Simulation summary

HSE06 hybrid DFT predicts that HgZnCd4Se6 (P1, #1) has a calculated direct band gap of 1.287 eV.

HSE06+D3 predicts that C20H17N3O3 (P1) (at 2 GPa) has a V/N of 8.7 A^3/atom. In experiments on C20H17N3O3 (P1) at ambient pressure, the volume is 10.45 Å³/atom (293 K, diffraction).